| crystal | symmetry | case | measured | functional | volume [Å³ per atom] |
|---|---|---|---|---|---|
| NaMn2AsTe | P3m1 | - | - | r²SCAN+rVV10 | 23.9 |
| VO(AsO4) (vanadyl arsenate) | P4/n, No. 85 | - | VO(AsO4) (P21/c): volume = 11.92 Å³/atom (298 K, diffraction) | r²SCAN+U | 12.0 |
| LaNi2H7 | Amm2 | - | - | r2SCAN | 7.8 |
| Y4Cu4O9 | R3m, No. 160 | - | - | r2SCAN | 14.5 |
| Dy2CuGe4O12 | P-1, No. 2 | - | volume = 13.24 Å³/atom (diffraction) | r2SCAN | 13.2 |
| Mn5Ge3N8 | P1, No. 1 | - | - | r2SCAN | 11.7 |
| K2Na2ZnAs2 | R-3m, No. 166 | - | - | r2SCAN | 31.9 |
| ScNiBe2 | R-3m | - | - | PBE | 12.1 |
| ThCu2Sn2 | P4/nmm, No. 129 | - | - | r2SCAN | 20.8 |
| TmIr3B2 | P6/mmm, No. 191 | - | - | r2SCAN | 13.2 |
| Rb2GeBr4 | I4/mmm, No. 139 | - | - | r2SCAN | 36.8 |
| antifluorite lithium selenide | Fm-3m, No. 225 | - | volume = 18.05 Å³/atom (diffraction) | r²SCAN+rVV10 | 17.7 |
| RbBeP | Pnma, No. 62 | - | - | r²SCAN+rVV10 | 24.2 |
| Li2MgTiO4 | Pna2_1, No. 33 | - | - | r2SCAN | 11.1 |
| Rb2NaMnCl6 | I4/m | - | - | r²SCAN+U | 26.7 |
| triclinic magnesium pyroborate | - | - | volume = 9.52 Å³/atom (296 K, diffraction) | PBE0 | 9.5 |
| GdPt6Si3 | P6_3/m, No. 176 | - | - | r2SCAN | 16.4 |
| Sc2C (discandium carbide) | P-3m1, No. 164 | - | - | r2SCAN | 18.1 |
| ThIrC6 | Fmmm, No. 69 | non-spin-polarized | - | r²SCAN+rVV10 | 12.0 |
| NiHfF6 | R-3, No. 148 | - | - | r²SCAN+U | 14.1 |
| TaRhSn | P-62m, No. 189 | - | - | r2SCAN | 17.2 |
| LiCa2MnH6 | Fm-3m | - | - | PBE | 9.1 |
| Cs2HfCl6 (cesium hafnium chloride) | Fm-3m, No. 225 | - | - | HSEsol | 31.3 |
| CsLiO | P2_1/m, No. 11 | - | - | r²SCAN+rVV10 | 19.1 |